crystal	symmetry	case	theory	remark	result	measured
Al₃Ni₂ intermetallic	#166	biaxially strained by +3% in the (112̄0) plane, cell otherwise fixed	PBEsol	-	density of states within about 0.2 eV of the Fermi energy 0.655 states/eV per atom; E(ε) − E(0) 19.16 meV atom⁻¹; mean in-plane stress (negative in compression) 7.058 GPa	-
NbSnS4	-	sheet, +1.5% uniaxial strain in its plane, at right angles to a shortest lattice vector	RPBE	-	density of states within about 0.2 eV of the Fermi energy 0.449 states/eV per atom	-
tin germanide (SnGe)	#119	biaxially strained by +2.4% in the (001) plane, cell otherwise fixed	r2SCAN	-	density of states within about 0.2 eV of the Fermi energy 0.095 states/eV per atom; E(ε) − E(0) 11.04 meV atom⁻¹; mean in-plane stress (negative in compression) 2.583 GPa	-
GeSiCSn	#8	at a pressure of 5 GPa	r2SCAN	-	density of states within about 0.2 eV of the Fermi energy 0.280 states/eV per atom	-
PbZnTe2	R-3m	-	PBEsol	-	density of states within about 0.2 eV of the Fermi energy 0.206 states/eV per atom; average Fermi velocity 6.050 10⁵ m/s	-
Li2Ca4ZnCd	R-3m	+3% biaxial strain in the (0001) plane, other dimensions held	PBEsol	-	density of states within about 0.2 eV of the Fermi energy 0.989 states/eV per atom; E(ε) − E(0) 8.201 meV atom⁻¹; mean in-plane stress (negative in compression) 1.628 GPa	-
AgAsO₂	#99	-	r2SCAN	doubtful	density of states within about 0.2 eV of the Fermi energy 0.052 states/eV per atom	-
LaNiBN	#129	-	PBE	-	density of states within about 0.2 eV of the Fermi energy 0.451 states/eV per atom	-
Sr2PdCdO4	P4/mmm	-	r2SCAN	doubtful	density of states within about 0.2 eV of the Fermi energy 0.161 states/eV per atom	-
δ-AuSn	-	-	rSCAN	-	density of states within about 0.2 eV of the Fermi energy 0.299 states/eV per atom; average Fermi velocity 12.03 10⁵ m/s	-
hafnium zirconium titanium silicide (HfZr₂TiSi₄)	#25	-	PBE	-	density of states within about 0.2 eV of the Fermi energy 0.412 states/eV per atom	-
InSbS₄	#65	at a pressure of 8 GPa	LAK	doubtful	density of states within about 0.2 eV of the Fermi energy 0.084 states/eV per atom	-
Zn₂Al₅ intermetallic	#12	biaxial ε∥ = +3%, (001) plane	PBE	-	density of states within about 0.2 eV of the Fermi energy 0.383 states/eV per atom; mean in-plane stress (negative in compression) 3.426 GPa	-
Ge₂Mo₃C₃Sn₂	#156	-	vdW-DF-C09	-	density of states within about 0.2 eV of the Fermi energy 0.522 states/eV per atom	-
titanium vanadium oxide (TiVO₄)	#65	lattice fixed to that of CrVO₄	PBEsol	-	density of states within about 0.2 eV of the Fermi energy 0.447 states/eV per atom; spin polarization near EF 94.09 %; largest local magnetic moment (spin contribution) 0.886 Bohr magnetons	-
HfTi2ZrSi4	Pmmm	-	LAK	-	density of states within about 0.2 eV of the Fermi energy 0.478 states/eV per atom	-
niobium nitride (NbN)	#225	-	LDA	-	density of states within about 0.2 eV of the Fermi energy 0.500 states/eV per atom; average Fermi velocity 8.221 10⁵ m/s	-
IrCoGeSi	#4	under uniaxial strain of -2% in the [001] direction	r2SCAN	doubtful: the average over energy may be far from the value at the Fermi level itself, and can even change the other way	density of states within about 0.2 eV of the Fermi energy 0.308 states/eV per atom	-
SnCd₃Se₂Te₂	#6	-	r²SCAN+rVV10	-	density of states within about 0.2 eV of the Fermi energy 0.183 states/eV per atom	-
Ge₂SbGaTe₅	#156	biaxial ε∥ = +2%, (0001) plane	vdW-DF-C09	doubtful	density of states within about 0.2 eV of the Fermi energy 0.225 states/eV per atom	-
ScNbPS₂	#160	biaxial ε∥ = -0.5%, (0001) plane	PBE+D3(BJ)	-	density of states within about 0.2 eV of the Fermi energy 0.438 states/eV per atom; E(ε) − E(0) 0.579 meV atom⁻¹; mean in-plane stress (negative in compression) -0.899 GPa	-
CoPt intermetallic	#221	lattice fixed to that of CoFe	revTPSS	-	density of states within about 0.2 eV of the Fermi energy 1.632 states/eV per atom; spin polarization near EF -55.61 %; largest local magnetic moment (spin contribution) 1.602 Bohr magnetons	CoPt (P4/mmm): ordered moment = 1.7 μB (for Co, on a powder)
AlB2-type NbB₂	#191	biaxial ε∥ = -1.2%, (0001) plane	PBEsol	-	density of states within about 0.2 eV of the Fermi energy 0.334 states/eV per atom; average Fermi velocity 8.482 10⁵ m/s; E(ε) − E(0) 4.906 meV atom⁻¹; mean in-plane stress (negative in compression) -7.254 GPa	-
zirconium titanium silicide (ZrTiSi₄)	#22	shear strain of +4.5% between the [100] and [010] directions	PBEsol	-	density of states within about 0.2 eV of the Fermi energy 0.354 states/eV per atom; E(ε) − E(0) 9.933 meV atom⁻¹; shear stress τ 4.675 GPa	-
orthorhombic NiGe	#62	shear strain of +6.75% between the [010] and [001] directions	LDA	-	density of states within about 0.2 eV of the Fermi energy 0.318 states/eV per atom; E(ε) − E(0) 14.40 meV atom⁻¹; shear stress τ 5.104 GPa	-
platinum nickel phosphide (Pt₃Ni₃P₂)	#115	-	PBEsol	-	density of states within about 0.2 eV of the Fermi energy 0.873 states/eV per atom	-
lanthanum copper silicide (LaCu₂Si₂)	#139	under uniaxial strain of +4.5% in the [110] direction	LDA	-	density of states within about 0.2 eV of the Fermi energy 0.298 states/eV per atom; E(ε) − E(0) 14.04 meV atom⁻¹; uniaxial stress (+ tensile, − compressive) 5.961 GPa	-
hafnium tantalum silicide (HfTaSi₂)	#71	-	PBEsol	-	density of states within about 0.2 eV of the Fermi energy 0.404 states/eV per atom; average Fermi velocity 6.530 10⁵ m/s	-
Na₄Cd₂CS₂	#123	-	LDA	-	density of states within about 0.2 eV of the Fermi energy 0.383 states/eV per atom	-
calcium cobalt nickel phosphide (CaCoNiP₂)	#119	-	PBE	-	density of states within about 0.2 eV of the Fermi energy 0.692 states/eV per atom; spin polarization near EF -33.01 %; largest local magnetic moment (spin contribution) 0.584 Bohr magnetons	-
CsCl-type LaHg	Pm-3m	-	LDA	-	density of states within about 0.2 eV of the Fermi energy 1.332 states/eV per atom; average Fermi velocity 3.729 10⁵ m/s	-
cobalt manganese sulfide (Co₃Mn₂S₂)	#166	biaxial ε∥ = -1.5%, (0001) plane	PBE	-	density of states within about 0.2 eV of the Fermi energy 0.779 states/eV per atom; spin polarization near EF 64.13 %; largest local magnetic moment (spin contribution) 3.523 Bohr magnetons	-